Simulation summary

r2SCAN gives neutral interstitial arsenic (As(i)) in hexagonal TiNbCAs (P63mc, hexagonal) (cell size N_atoms = 32) a largest host-atom relaxation distance of 0.403 Å. HSE06 gives tetragonal Ba-Ca-Au compound BaCa2Au2 (I4/mmm, tetragonal) a calculated E_gap of 0.00 eV. HSE06 predicts that a substitutional palladium impurity at the copper site (Pd(Cu)) in monoclinic La-Cu-Zn compound La3Cu2Zn7 (C2/m, monoclinic) (1-in-6 replacement) has a density of states within about 0.4 eV of the Fermi energy of 0.512 states/eV per atom. r2SCAN+D3(BJ)-ATM predicts that a (001)-oriented surface of monoclinic potassium vanadium bromide (K2VBr6) (C2/m, monoclinic) (film 17.8 angstroms in thickness) has a valence band maximum below the vacuum level of 6.05 eV. HISS+SOC gives a thin film exposing the (110) face of Ba2CaTeO6 (thickness ~12 Å, S replacing the outermost O atoms) a calculated E_gap of 2.05 eV. PBEsol+D3(BJ) predicts that a substitutional cesium impurity at the potassium site (Cs(K)) in tetragonal KBrF4 (I4/mcm, tetragonal) (1-in-4 replacement) has an energy of substitution of 0.18 eV. r2SCAN predicts that rhombohedral Ni-Au-Bi compound Ni3AuBi8 (R-3, rhombohedral) has a density of states within about 0.4 eV of the Fermi energy of 0.456 states/eV per atom. HSE06 predicts that cubic Hf-Ir-Co-In compound HfIrCoIn (F-43m, cubic) has a magnetic moment per atom of 0.25 Bohr magnetons per atom. MACE-MPA-0 (machine-learned potential) predicts that tetragonal barium magnesium bismuth hydride (BaMgBiH) (P4/nmm, tetragonal) has an average volume per atom of 26.7 A^3/atom. MACE-MPA-0 (machine-learned potential) predicts that rhombohedral Ta-W-Mo compound Ta3W3Mo (R3m, rhombohedral) has an elastic stiffness constant C44 of 122.8 GPa, a VRH Poisson's ratio of 0.351, a polycrystalline P-wave velocity of 5.127 km/s, a transverse sound velocity vt of the polycrystalline aggregate of 2.459 km/s and a θD from the mean sound velocity of 321.2 K. SOGGA predicts that a (001)-oriented surface of monoclinic scandium zirconium nitride (Sc2Zr2N3) (C2/m, monoclinic) (film 16.3 angstroms in thickness) (remark: doubtful: it includes the strain energy of another functional's geometry) has a specific surface energy of 2.21 J/m². PET-OMat-S (machine-learned potential) gives a substitutional manganese impurity at the magnesium site (Mn(Mg)) (9-fold site) in tetragonal Ba-Ca-Mg compound Ba3CaMg4 (P4/mmm, tetragonal) (1-in-16 replacement) an energy of substitution of 1.33 eV. r2SCAN predicts that a substitutional rhodium impurity at the chromium site (Rh(Cr)) in Cu3Au-type CrPt3 (1-in-8 replacement) (remark: doubtful) has a density of states within about 0.4 eV of the Fermi energy of 1.156 states/eV per atom, a spin polarization P close to the Fermi level of 40.87 %, a cell spin magnetic moment of 18.4 Bohr magnetons and a max. atomic spin moment ms of 3.185 Bohr magnetons. HSE06 gives the (100) surface of MnFeHfSi2 (I-4m2) (7.4 Å film) (remark: doubtful) an E_vac − EF of 4.56 eV. PET-OMat-S (machine-learned potential) gives orthorhombic Pb6Te3Se2S (Pmm2, orthorhombic) a highest Γ-point phonon frequency of the simulation cell of 173.3 1/cm. r2SCANh gives monoclinic potassium lutetium tungsten oxide (KLuW2O8) (C2/c, monoclinic) a calculated largest Eg near the Fermi energy of 4.822 eV and a calculated energy gap between occupied and unoccupied states of 4.822 eV. PET-OMat-S (machine-learned potential) gives a neutral tantalum vacancy (Vac(Ta)) (next to 1 Ta, 3 Ti and 12 V) in trigonal Ti-Ta-V compound TiTa3V8 (P3m1, trigonal) (36-atom cell, chemical potentials of the pure elements) a defect formation energy of 4.92 eV. SevenNet-l3i5 (machine-learned potential) predicts that a (001)-oriented surface of tetragonal yttrium zirconium nitride (YZr2N3) (I4/mmm, tetragonal) (film 13.9 angstroms in thickness) has a specific surface energy of 1.23 J/m². r2SCAN predicts that a (010)-oriented surface of monoclinic lithium gold phosphide (LiAuP2) (C2/m, monoclinic) (film 11.3 angstroms in thickness) has an average distance from each atom to its closest neighbor of 2.299 Å, a slab thickness d between the centres of the outermost atoms of 10.50 Å and a minimum distance between any two atoms of 2.134 Å. PBEsol gives a tetragonal La5PSe4(110) slab (I4/mmm, tetragonal) (film 9.0 angstroms in thickness) a density of states within about 0.2 eV of the Fermi energy of 0.453 states/eV per atom. In experiments on undoped BaAg2GeSe4 (I222), the band gap is 1.57 eV (298 K, diffuse reflectance). DD-RSH-CAM gives Sn substituting for Ge in BaAg2GeSe4 (I222) (1 in 4) a calculated largest Eg near the Fermi energy of 1.418 eV and a calculated energy gap between occupied and unoccupied states of 1.418 eV. HSE06 predicts that a neutral silver vacancy (V(Ag)) (site 7 of 7) in orthorhombic Ag-Ga-Sn compound Ag14GaSn (Amm2, orthorhombic) (32-atom cell, chemical potentials of the pure elements) (remark: doubtful: it includes the strain energy of another functional's geometry) has a defect formation energy of 0.68 eV. r2SCAN predicts that a substitutional oxygen impurity at the nitrogen site (O(N)) (site 4 of 4) in trigonal zirconium titanium nitride (ZrTi2N3) (P-3m1, trigonal) (1-in-24 replacement) has an energy of substitution of -1.55 eV. PBEsol predicts that a neutral rhodium vacancy (V(Rh)) (9-fold site) in hexagonal Hf-Rh-Sn compound HfRhSn (P-62c, hexagonal) (cell size N_atoms = 36) has a density of states within about 0.4 eV of the Fermi energy of 0.416 states/eV per atom.